Formula, Symmetry, Case, Method, Remark, Result, measured
Mg2YZn4, I4/mmm, -, HSEsol+SOC, -, computed band gap 0.00 eV, -
TiMoVCrC2, "P4mm, tetragonal", -, HSEsol, -, elastic constant C33 539.5 GPa; elastic constant C44 153.0 GPa; Poisson's ratio (Hill average) 0.240; longitudinal speed of sound in a polycrystal 8.741 km/s; transverse speed of sound in a polycrystal 5.115 km/s; elastic Debye temperature 766.0 K, -
CaTl2I4, C2/m, at 1 GPa, r²SCAN, -, volume 39.2 Å³ per atom, -
antiperovskite Mg3NAs, "Pm-3m, cubic", -, PET-MAD-S 1.6 (machine-learned potential), -, formation energy -0.91 eV per atom, -
BaZnPH, "P3m1, trigonal", -, TASK, -, computed smallest direct gap 2.556 eV, -
anatase-type ZrO2, I41/amd, at 12 GPa, N12, -, volume 13.2 Å³ per atom, "ZrO2 (P21/c) at ambient pressure: volume 11.73 Å³/atom (298 K, diffraction)"
intermetallic YRhZn, "Cmcm, orthorhombic", -, r2SCAN+SOC, -, formation energy -0.74 eV per atom, -
Hf2AlSi2 (hafnium aluminum silicide), "Immm, orthorhombic", -, SG4, -, bulk modulus 150 GPa, -
MnNi3Ga2, P-3m1, +0.75% biaxial strain in the (0001) plane, PBEsol, -, volume 11.9 Å³ per atom, -
LuNbSi (lutetium niobium silicide), "P4/nmm, tetragonal", -, r²SCAN, -, volume 19.7 Å³ per atom, -
Mg2CdZnTe4 (magnesium cadmium zinc telluride), "Amm2, orthorhombic", -, r2SCAN-L, -, hole mass (harmonic mean over directions) 0.399 m_e, -
yttrium oxyorthogermanate (Y2GeO5), "Cmc2_1, orthorhombic", "(001) in-plane biaxial strain of +2%, no out-of-plane cell relaxation", r²SCAN, -, "energy relative to the unstrained cell 8.309 meV/atom; mean in-plane stress, positive in tension 4.696 GPa", -
β-Y2NCl3, C2/m, -, PBEsol, -, volume 22.3 Å³ per atom, volume 21.86 Å³/atom (diffraction)
sodium thioarsenate (Na3AsS4), "I-43m, cubic", -, r2SCANh, -, computed smallest direct gap 2.716 eV, -
intermetallic PdNiGa2, "P4/mmm, tetragonal", -, PET-OMat-S (machine-learned potential), -, bulk modulus 136 GPa, -
intermetallic HfAu2Mg, "P4/mmm, tetragonal", -, SevenNet-l3i5 (machine-learned potential), -, elastic constant C44 27.76 GPa; Poisson's ratio (Hill average) 0.416; longitudinal speed of sound in a polycrystal 3.138 km/s; transverse speed of sound in a polycrystal 1.192 km/s; elastic Debye temperature 150.9 K, -
AcLaTl2SeS3, Pm, -, LAK, doubtful, mean electron effective mass 0.95 electron masses, -
Y2SSe2, "Immm, orthorhombic", (100)-plane biaxial strain: -3%, r²SCAN, -, "energy relative to the unstrained cell 21.93 meV/atom; mean in-plane stress, positive in tension -4.429 GPa", -
digallium tritelluride (Ga2Te3), "I4_1md, tetragonal", (001)-plane biaxial strain: +0.75%, PBEsol, without LO-TO splitting, highest zone-center phonon frequency 250 cm⁻¹, -
intermetallic CaScZn4, "F-43m, cubic", -, PET-OMat-S (machine-learned potential), without LO-TO splitting, highest zone-center phonon frequency 214 cm⁻¹, -
Fe2GaB2 (iron gallium boride), "P2/m, monoclinic", -, LDA, -, net magnetic moment 0.55 μB per atom, -
AgCu2VSe4, P-42m, -, r2SCAN+SOC, -, hole mass (harmonic mean over directions) 0.628 m_e, -
intermetallic Sc3Mn2Zn, "P4/mmm, tetragonal", -, r²SCAN, doubtful; without LO-TO splitting, highest zone-center phonon frequency 213 cm⁻¹, -
LaMnSbO6, "P312, trigonal", (10-10)-plane biaxial strain: -1%, mTASK, -, largest spin moment on one atom 3.146 μB, -